2H-copper indium oxide, +1.2% isotropic strain within the (0001) plane
functional: hybrid DFT (HSE06)
calculated minimum direct band gap: 2.374 eV

B1 scandium nitride, +2.4% isotropic strain within the (001) plane
functional: r2SCANh
calculated minimum direct band gap: 1.989 eV
expt.: unstrained ScN (rock-salt, Fm-3m): smallest direct gap = 2.1 eV

wurtzite indium arsenide [P63mc]
functional: r2SCANh
calculated minimum direct band gap: 0.656 eV
expt.: InAs (wurtzite, P63mc): band gap = 0.44 eV (nanostructure, 300 K, polarized photocurrent spectroscopy)

ordered In0.5Ga0.5S [P-6m2]
functional: r2SCAN+D3(BJ)
calculated minimum direct band gap: 1.412 eV

cubic BaTiO3 [Pm-3m], +2% biaxial strain in the (001) plane, other dimensions held
functional: DFT (PBE)
calculated minimum direct band gap: 1.781 eV
expt.: unstrained BaTiO3 (Pm-3m): band gap = 3.41 eV (thermal gap from high-temperature equilibrium conductivity (above 600 C), conductivity minimum vs PO2)

rock-salt rubidium iodide
functional: DFT (PBE)
calculated minimum direct band gap: 3.596 eV
expt.: band gap = 6.1 eV (rocksalt)

ordered Sn0.0625Ge0.3125Si0.625 [P1]
functional: DFT (PBE)
calculated minimum direct band gap: 0.517 eV

rhombohedral BiFeO3 [R3c], at 4.5 GPa
functional: hybrid DFT (HSE06)
calculated minimum direct band gap: 3.347 eV
maximum local spin moment: 4.119 μB
expt.: BiFeO3 (R3c) at ambient pressure: ordered moment = 3.75 μB (for Fe)

rock-salt cesium bromide
functional: HSE06@PBE
calculated minimum direct band gap: 5.572 eV
expt.: CsBr (Pm-3m): band gap = 7.3 eV

Ge2N2O [Cmc21], +1.5% isotropic strain within the (001) plane
functional: PBE+D3
calculated minimum direct band gap: 2.386 eV

wurtzite CdS [P63mc], +4.5% shear strain between [0001] and [1-100]
functional: HSE06@PBE
calculated minimum direct band gap: 2.060 eV
expt.: unstrained CdS (greenockite, P63mc): band gap = 2.4 eV

CdO2Sn [Pm]
functional: r2SCAN+rVV10
calculated minimum direct band gap: 1.748 eV